| Formula | Symmetry | Functional | Average volume per atom [Å3/atom] | measured |
|---|---|---|---|---|
| CaNiIn4 | Cmcm | PBE | 23.1 | volume 22.13 Å³/atom (diffraction) |